Simulation summary

LiSrCuO<sub>3</sub> (No. 38) by r2SCAN+rVV10 => volume 13 Å³ per atom
SrAc2Te7 (Cmmm) by r2SCAN+rVV10 => volume 35 Å³ per atom
InTe (No. 12) by r2SCAN+rVV10 => volume 35 Å³ per atom; vs experiment: InTe (Fm-3m): volume = 29.22 Å³/atom (diffraction)
LiAs (No. 154) by r2SCAN+D4 => volume 18 Å³ per atom; vs experiment: LiAs (P21/c): volume = 18.01 Å³/atom (diffraction)
RbAlAs<sub>2</sub> (No. 69) by r2SCAN+rVV10 => volume 29 Å³ per atom
Ac<sub>2</sub>O<sub>2</sub>(CN<sub>2</sub>) (No. 164) by r2SCAN+rVV10 => volume 18 Å³ per atom
Ba<sub>5</sub>In<sub>5</sub>Bi (No. 187) by DFT-PBE => volume 37 Å³ per atom
thiogallate-type CdAl<sub>2</sub>Se<sub>4</sub> by DFT-r2SCAN => volume 26 Å³ per atom; vs experiment: volume = 25.20 Å³/atom (diffraction)
ScRh<sub>4</sub>Ge<sub>2</sub> (No. 136) by DFT-r2SCAN => volume 16 Å³ per atom
NaMg2Sb2 (P-3m1), no spin by DFT-r2SCAN => volume 29 Å³ per atom
ReRhPt (No. 62) by DFT-r2SCAN => volume 14 Å³ per atom
CsTlO<sub>2</sub> (No. 15) by DFT-r2SCAN => volume 24 Å³ per atom
rock-salt HfN (Fm-3m) by DFT-r2SCAN => volume 12 Å³ per atom; vs experiment: volume = 11.53 Å³/atom (diffraction)
Hf3NiH4 (P4/mmm) by DFT-r2SCAN => volume 10 Å³ per atom
HgSiF<sub>6</sub> (No. 148) by DFT-r2SCAN => volume 12 Å³ per atom
Sr<sub>2</sub>Re<sub>2</sub>O<sub>3</sub>N<sub>3</sub> (No. 166) by DFT-r2SCAN => volume 12 Å³ per atom
CaCu<sub>4</sub>P<sub>2</sub> (No. 136) by DFT-r2SCAN => volume 14 Å³ per atom
AgCu<sub>5</sub>S<sub>4</sub> (No. 8) by DFT-r2SCAN => volume 16 Å³ per atom
LaNiGe<sub>2</sub>Si (No. 107) by DFT-r2SCAN => volume 18 Å³ per atom
IrPS (Pmn21) by DFT-r2SCAN => volume 16 Å³ per atom
LaNiNH (Pmmm) by DFT-r2SCAN => volume 13 Å³ per atom
ordered ZrBr<sub>1.5</sub>Cl<sub>1.5</sub> (No. 189) by r2SCAN+rVV10 => volume 29 Å³ per atom
BaIn<sub>2</sub>Ga<sub>2</sub> (No. 139) by DFT-PBEsol => volume 25 Å³ per atom
LiCa3NbN4 (I41/a) by DFT-r2SCAN => volume 17 Å³ per atom
NaBa4Sb3O (I4/mcm) by r2SCAN+rVV10 => volume 35 Å³ per atom
LiMg<sub>2</sub>O<sub>2</sub> (No. 166) by r2SCAN+rVV10 => volume 11 Å³ per atom
ordered In<sub>0.5</sub>Al<sub>0.5</sub>P (No. 26) by DFT-r2SCAN => volume 23 Å³ per atom
Ti<sub>2</sub>CSb<sub>2</sub> (No. 164) by r2SCAN+rVV10 => volume 19 Å³ per atom
Cs<sub>3</sub>LaI<sub>4</sub>Br<sub>2</sub> (No. 14) by r2SCAN+rVV10 => volume 50 Å³ per atom
PaH<sub>2</sub> (No. 225) by DFT-PBEsol => volume 12 Å³ per atom
LaAcO<sub>2</sub> (No. 123) by DFT-r2SCAN => volume 18 Å³ per atom
SiTeSe (No. 24) by r2SCAN+rVV10 => volume 29 Å³ per atom